DFT results

Crystal; Symmetry; System; experimental value; Functional; Remark; Result
rock-salt SrO; Fm-3m; at 4 GPa; "SrO (Fm-3m) at ambient pressure: a = 5.16 Å (powder, X-ray diffraction); SrO (cubic, Fm-3m) at ambient pressure: density = 5.1 g/cm³ (298 K)"; r²SCAN; -; "lattice constant a 5.103 Å; density 5.181 g/cm³; mean distance to the nearest neighbour 2.551 Å; shortest distance from O to its first shell of neighbours 2.551 Å; longest distance from O to its first shell of neighbours 2.551 Å; change in volume -3.830 %"
hexagonal In₂AlN₃; P6₃mc, no. 186; -; -; PBEsol; -; "lattice constant a 3.385 Å; lattice constant c 16.65 Å; density 6.005 g/cm³; mean distance to the nearest neighbour 2.017 Å"
MnRhNiSn; F-43m; -; -; PBEsol; -; "lattice constant a 6.106 Å; density 9.782 g/cm³; mean distance to the nearest neighbour 2.644 Å; shortest distance from Sn to its first shell of neighbours 2.644 Å; longest distance from Sn to its first shell of neighbours 2.644 Å"
ZrPCl; P-4m2; at 2 GPa; -; PBEsol; -; "lattice constant a 4.408 Å; lattice constant c 6.290 Å; density 4.285 g/cm³; mean distance to the nearest neighbour 2.601 Å; shortest distance from Cl to its first shell of neighbours 2.588 Å; longest distance from Cl to its first shell of neighbours 3.194 Å"
ReMoSe₄; -; sheet; -; PBEsol; -; "lattice constant a 3.188 Å; lattice constant b 5.674 Å; mean distance to the nearest neighbour 2.501 Å; height between the outermost atoms 3.585 Å"
hexagonal K₅CuSe₃; P6̄2m, no. 189; -; -; PBEsol; -; "lattice constant a 8.640 Å; lattice constant c 4.837 Å; density 2.634 g/cm³; mean distance to the nearest neighbour 2.861 Å; shortest distance from Se to its first shell of neighbours 2.392 Å; longest distance from Se to its first shell of neighbours 2.392 Å"
MnFe2Co8Ni; Cmm2; -2.4% biaxial strain in the (001) plane; -; PBE; -; "lattice constant a 3.458 Å; lattice constant b 10.37 Å; lattice constant c 7.334 Å; density 8.797 g/cm³; mean distance to the nearest neighbour 2.435 Å; shortest distance from Mn to its first shell of neighbours 2.472 Å"
orthorhombic SnGeSc₂Sb₂S₈; C222, no. 21; +1.5% biaxial strain in the (001) plane; -; PBEsol; -; "lattice constant a 7.704 Å; lattice constant b 10.87 Å; lattice constant c 7.513 Å; density 4.125 g/cm³; mean distance to the nearest neighbour 2.595 Å; shortest distance from Ge to its first shell of neighbours 2.602 Å"
Cu2In2S3Se; C2; -; -; PBEsol; -; "lattice constant a 12.49 Å; lattice constant b 5.555 Å; lattice constant c 5.553 Å; density 5.114 g/cm³; mean distance to the nearest neighbour 2.350 Å; β of the conventional cell 116.3 °"
orthorhombic HfVO₄; Cmmm, no. 65; -; -; PBE; -; "lattice constant a 6.574 Å; lattice constant b 6.659 Å; lattice constant c 3.121 Å; density 7.134 g/cm³; mean distance to the nearest neighbour 1.971 Å"
rhombohedral TaNbCo₄; R3̄m, no. 166; -; -; PBEsol; -; "lattice constant a 4.692 Å; lattice constant c 22.99 Å; density 11.58 g/cm³; mean distance to the nearest neighbour 2.479 Å; shortest distance from Ta to its first shell of neighbours 2.747 Å; longest distance from Ta to its first shell of neighbours 2.885 Å"
LaP5; P21/m; -0.75% biaxial strain in the (001) plane; LaP5 (P21/m): a = 4.885, b = 9.673, c = 5.577 Å (diffraction, on the paper's own axes); PBEsol; doubtful: this method may have relaxed the cell to another structure than the given one; "lattice constant a 4.598 Å; lattice constant b 9.536 Å; lattice constant c 5.653 Å; density 4.162 g/cm³; mean distance to the nearest neighbour 2.315 Å; shortest distance from La to its first shell of neighbours 2.882 Å"
monoclinic TiVO₄; Pc, no. 7; +1.5% uniaxial strain along [001]; -; PBE; -; "lattice constant a 5.512 Å; lattice constant b 4.570 Å; lattice constant c 5.538 Å; density 4.301 g/cm³; mean distance to the nearest neighbour 1.851 Å; shortest distance from V to its first shell of neighbours 1.845 Å"
InSbS3; Cm; at 0.5 GPa; -; PBEsol; -; "lattice constant a 11.51 Å; lattice constant b 3.824 Å; lattice constant c 7.280 Å; density 3.786 g/cm³; mean distance to the nearest neighbour 2.440 Å; mean distance from the S site to its first shell of neighbours 2.495 Å"
tetragonal InGaTe₂; I4/mcm, no. 140; +3.6% biaxial strain in the (001) plane; -; PBEsol; -; "lattice constant a 8.563 Å; lattice constant c 6.558 Å; density 6.074 g/cm³; mean distance to the nearest neighbour 2.814 Å; shortest distance from Te to its first shell of neighbours 2.659 Å; longest distance from Te to its first shell of neighbours 2.659 Å"
trigonal TiSn₃S₄Se₄; P3m1, no. 156; -2% uniaxial strain along [0001]; -; PBE+D3(BJ); -; "lattice constant a 3.688 Å; lattice constant c 23.14 Å; density 5.169 g/cm³; mean distance to the nearest neighbour 2.599 Å; shortest distance from Sn to its first shell of neighbours 2.581 Å; longest distance from Sn to its first shell of neighbours 2.687 Å"
trigonal Mg₂CdZn₃O₆; P3m1, no. 156; -1% biaxial strain in the (11-20) plane; -; PBE; -; "lattice constant a 3.078 Å; lattice constant c 15.11 Å; density 6.016 g/cm³; mean distance to the nearest neighbour 2.148 Å; shortest distance from Cd to its first shell of neighbours 2.342 Å; longest distance from Cd to its first shell of neighbours 2.349 Å"
trigonal InScO₃; P3m1, no. 156; +2.4% biaxial strain in the (11-20) plane; -; r²SCAN; -; "lattice constant a 3.427 Å; lattice constant c 6.107 Å; density 5.687 g/cm³; mean distance to the nearest neighbour 2.124 Å; shortest distance from O to its first shell of neighbours 1.999 Å; longest distance from O to its first shell of neighbours 2.999 Å"
rhombohedral ReAg₂Cl₆; R3̄, no. 148; -; a = 6.573, c = 16.731 Å (293 K, diffraction); r2SCAN+rVV10; not the ground state; "lattice constant a 6.504 Å; lattice constant c 16.62 Å; density 5.029 g/cm³; mean distance to the nearest neighbour 2.405 Å"
orthorhombic CdZnO₂; Pmc2₁, no. 26; -; -; PBE; -; "lattice constant a 3.440 Å; lattice constant b 6.071 Å; lattice constant c 5.579 Å; density 5.979 g/cm³; mean distance to the nearest neighbour 2.057 Å; shortest distance from Cd to its first shell of neighbours 2.214 Å"
monoclinic Ga₄PAsSb₂; Pm, no. 6; -; -; PBE; -; "lattice constant a 5.895 Å; lattice constant b 4.187 Å; lattice constant c 8.401 Å; density 5.032 g/cm³; mean distance to the nearest neighbour 2.489 Å; β of the conventional cell 90.04 °"
trigonal Ga₄TeSe₂S; P3m1, no. 156; -4.5% biaxial strain in the (0001) plane; -; PBE+D3(BJ); -; "lattice constant a 3.647 Å; lattice constant c 16.32 Å; density 5.268 g/cm³; mean distance to the nearest neighbour 2.443 Å; shortest distance from Te to its first shell of neighbours 2.578 Å; longest distance from Te to its first shell of neighbours 2.578 Å"
VO₂(R); -; spins alternating (001) planes; "VO2 (C4 (rutile type), P42/mnm): density = 4.65 g/cm³; VO2 (rutile, P42/mnm): a = 4.54 Å (X-ray diffraction)"; PBE; -; "lattice constant a 4.615 Å; lattice constant c 2.779 Å; density 4.653 g/cm³; mean distance to the nearest neighbour 1.912 Å"
PtAu; R-3m; -; -; r²SCAN; -; "lattice constant a 2.831 Å; lattice constant c 14.12 Å; density 19.93 g/cm³; mean distance to the nearest neighbour 2.831 Å"